Compound  Space group  experimental value  Method  Result
Ag2Se  Pbcm  Ag2Se (P212121): band gap 0.2 eV (polycrystal)  HSE06  calculated least direct gap 1.73 eV
orthorhombic uranium monosilicide  Pnma, orthorhombic  -  r2SCAN  magnetic moment 1.70 μB per atom
triclinic Ca$_2$H$_{13}$B$_3$  P1, triclinic  -  HSE06  calculated band gap 5.42 eV
rhombohedral Pt$_2$IrB$_2$  R$\bar{3}$m, rhombohedral  -  LDA  density 17.21 g/cm³; states at Fermi level 0.43 per eV per atom
hexagonal OsRu$_3$Gd$_2$  P6$_3$/mmc, hexagonal  -  r2SCAN  largest atomic moment 7.17 μB; magnetisation 1.34 T; size of the spin polarisation at Fermi level 7 %
tetragonal NiBeS$_2$  P4$_2$/mmc, tetragonal  -  r2SCAN+rVV10  density 3.67 g/cm³; cohesive energy 4.52 eV/atom
cubic perovskite CoTlF$_3$  -  -  r2SCAN+U  largest atomic moment 2.65 μB; magnetisation 0.00 T; lead of parallel spins over the best other order -41 meV per magnetic atom
TaRe2B  Pnma  -  PBE  volume 13.3 Å³ per atom